Computed values

## MgCdBe2S4 [I-4]
DFT-HSE06 results
computed band gap: 4.2 eV

## Al5 Gd1 Lu2 O12 [I-42d]
r2SCAN+rVV10 results
computed band gap: 4.9 eV

## O7 Ti2 Tl2 [Fd-3m]
r2SCAN+U results
computed band gap: 0.0 eV

## HgW2Se2S2 [P-3m1]
DFT-HSE06 results
computed band gap: 0.4 eV

## La2 O12 W3 [C2/c]
DD-r2SCANH with spin-orbit coupling results
computed band gap: 6.5 eV

## monoclinic TlInS₂
evGW0 results
computed band gap: 2.7 eV
measured: band gap = 2.28 eV (layered, fundamental absorption edge)

## cryolite-type Na₃ScF₆
DFT-HSE06 results
computed band gap: 9.4 eV

## Ag1 K5 O2 S1 [P4/mmm]
DFT-HSE06 results
computed band gap: 2.9 eV

## Hf2Ni2AlSb [I-42d]
DFT-HSE06 results
computed band gap: 0.7 eV

## K4Te2S [P42/mcm]
DFT-HSE06 results
computed band gap: 1.9 eV

## Hf1 O6 Pb2 [Pbcn]
r2SCAN+rVV10 results
computed band gap: 1.2 eV

## Cu2 O7 Th1 Ti2 [Cmcm]
DFT-HSE06 results
computed band gap: 1.9 eV

## RhTa₂F₁₂·2H₂O [P-1]
r2SCAN+rVV10 results
computed band gap: 1.8 eV

## Ba2 In2 Pd3 Pt1 Tl2 [P-4m2]
DFT-r2SCAN results
computed band gap: 0.0 eV

## O7 Sn3 Zn1 [P-1]
an optimally tuned hybrid with spin-orbit coupling results
computed band gap: 3.6 eV

## La2 O5 S1 Se1 Zr2 [I4mm]
DFT-r2SCAN results
computed band gap: 2.5 eV

## NaBiS2 [C2/c]
HSE06 with spin-orbit coupling results
computed band gap: 0.6 eV
measured: NaBiS2 (alloy, Fm-3m): band gap = 1.4 eV (nanostructure, optical absorption)

## Nb5V7O30 [P2]
DFT-HSE06 results
computed band gap: 2.9 eV

## ordered Mg₀.₂₅Zn₀.₇₅O [P-43m]
DFT-r2SCAN results
computed band gap: 1.8 eV
measured: Mg0.25Zn0.75O (alloy, wurtzite, P63mc): band gap = 3.8 eV (film, 300 K, optical absorption)

## K1 O3 Ta1 [Pm-3m]
DFT-HSE06 results
computed band gap: 3.6 eV
measured: band gap = 3.5 eV (perovskite, approximate)

## Al1 Cu2 Li3 S8 Si2 [P2₁]
DFT-HSE06 results
computed band gap: 2.1 eV

## CuCd2GaS4 [P2]
DFT-HSE06 results
computed band gap: 1.3 eV

## Pd9 S1 [I4/mmm], nonmagnetic calculation
r2SCAN+rVV10 results
computed band gap: 0.0 eV

## Mg1 Se1 Te1 Zn1 [R3m]
DFT-HSE06 results
computed band gap: 2.1 eV